Calculated properties

| Crystal | Symmetry | Case | Theory | Remark | Result | expt. |
|---|---|---|---|---|---|---|
| MgTe | F-43m | - | DD-RSH-CAM | - | calculated band gap Eg 3.84 eV | band gap 3.6 eV |
| KH4WNS4 | I-4, tetragonal | - | evGW0@r2SCAN | - | calculated direct band gap 4.233 eV | - |
| Pd2NiSn | P4/mmm, tetragonal | - | PBEsol | - | formation energy -0.40 eV atom⁻¹ | - |
| orthorhombic lanthanum tantalate | - | (100) in-plane biaxial strain of +1.5% | r2SCAN+SOC | - | strain energy per atom 4.173 meV per atom; average in-plane stress (tensile positive) 3.195 GPa | - |
| BaPtGa | P4/nmm | - | r2SCAN | without LO-TO splitting | maximum zone-center phonon frequency (no LO-TO splitting) 176 1/cm | - |
| K4H2SeSI2 | Pm | - | HSE06 | - | calculated band gap Eg 4.31 eV | - |
| InGa3PBi3 | P3m1 | - | PET-OMAD-S (machine-learned potential) | - | wavenumber of the lowest-lying optical phonon at the Brillouin zone centre (negative if imaginary) 19.93 1/cm | - |
| ZrPdNiGa | F-43m | - | PBEsol | without LO-TO splitting | maximum zone-center phonon frequency (no LO-TO splitting) 200 1/cm | - |
| Sc4Se3STe2 | C2 | - | HSE03+SOC | - | calculated direct band gap 1.631 eV | - |
| MoCo3Al2 | P4/mmm, tetragonal | - | PBEsol | - | calculated band gap Eg 0.00 eV | - |
| Ga2AlBSb4 | P3m1, trigonal | - | r2SCAN | - | wavenumber of the lowest-lying optical phonon at the Brillouin zone centre (negative if imaginary) 40.09 1/cm | - |
| Na2LiSbS4 | P-42m | - | TM | doubtful | direction-averaged hole mass mh (harmonic mean) 3.753 m₀ | - |
| Sr2AgMg | Amm2, orthorhombic | - | MS-PBEl | - | formation energy -0.16 eV atom⁻¹ | - |
| V5Cu | Cmmm | - | r2SCAN | - | atomic volume 13.0 A^3/atom | - |
| Ba4CaTe5 | I4/mmm, tetragonal | (110) in-plane biaxial strain of +0.8% | TASK | - | calculated band gap Eg 2.92 eV | - |
| stannous chloride (SnCl2) | C2/m, monoclinic | (100) in-plane biaxial strain of +2.4% | rVV10 | - | calculated direct band gap 2.378 eV | unstrained SnCl2 (Pnma): band gap 3.9 eV |
| BaPt4Cd | F-43m, cubic | using the BaPt4In cell parameters | r2SCAN | - | density of states within about 0.2 eV of the Fermi energy 0.707 states/eV per atom | - |
| MgCrTeO6 | P312, trigonal | - | PBEsol | - | ρ 5.105 g cm⁻³; a 5.003 Å | - |
| BeCd3S4 | P-43m, cubic | (001) in-plane biaxial strain of +1% | BLYP+D3(BJ) | - | atomic volume 21.9 A^3/atom | - |
| ZrS2 | R-3m | +2% biaxial strain in the (0001) plane | PBE0 | - | calculated band gap Eg 2.36 eV | unstrained ZrS2 (phase not stated): band gap 1.7 eV (bulk) |
| Sr4ZnAu | P4/mmm, tetragonal | - | PET-OMat-S (machine-learned potential) | - | wavenumber of the lowest-lying optical phonon at the Brillouin zone centre (negative if imaginary) 30.40 1/cm | - |
| Mn2CoGa | F-43m | +1.2% biaxial strain in the (001) plane | rSCAN | - | density of states within about 0.2 eV of the Fermi energy 0.252 states/eV per atom; average vF 6.663 10⁵ m/s; spin polarization P close to the Fermi level 67.02 %; highest spin moment of any atom 3.619 Bohr magnetons; strain energy per atom 0.749 meV per atom; average in-plane stress (tensile positive) 0.867 GPa | - |
| Co3TlAl2 | P4/mmm, tetragonal | - | HSE06 | - | formation energy 0.05 eV atom⁻¹ | - |
| BeCd3Te3S | Cm | - | r2SCAN | - | low-frequency dielectric constant 10.6 | - |
| LaTi3 | P-6m2, hexagonal | - | HSEsol | doubtful | average vF 3.560 10⁵ m/s | - |
| Hf3CN2 | Immm, orthorhombic | using the Hf3BN2 cell parameters | HISS+SOC | - | density of states within about 0.2 eV of the Fermi energy 0.204 states/eV per atom | - |
| Mg3AlGaSe6 | R3m | +1.5% uniaxial strain along [1-100] | r2SCAN+D3(BJ) | - | calculated band gap Eg 0.23 eV | - |
| Sc2TeSe | P-6m2, hexagonal | - | PBEsol | - | longitudinal wave velocity of the polycrystalline aggregate 4.999 km/s; vt (polycrystal) 2.837 km/s; Debye characteristic temperature from elastic data 334.6 K | - |
| silicon ditelluride (SiTe2) | I-42d, tetragonal | uniaxial strain ∥ [001]: -1.6% | r2SCAN | - | calculated direct band gap 1.776 eV | - |
| MoPt2 | Immm | -0.8% biaxial strain in the (100) plane | PBEsol | - | wavenumber of the lowest-lying optical phonon at the Brillouin zone centre (negative if imaginary) 114.1 1/cm | - |
| cubic BaZrO3 | Pm-3m | - | HSE12 | - | atomic volume 14.7 A^3/atom | volume 14.73 Å³/atom (diffraction) |
| Cu2ScAlSe4 | I-42m, tetragonal | +1.5% biaxial strain in (001), no Poisson relaxation | PBEsol | doubtful | low-frequency dielectric constant 11.3 | - |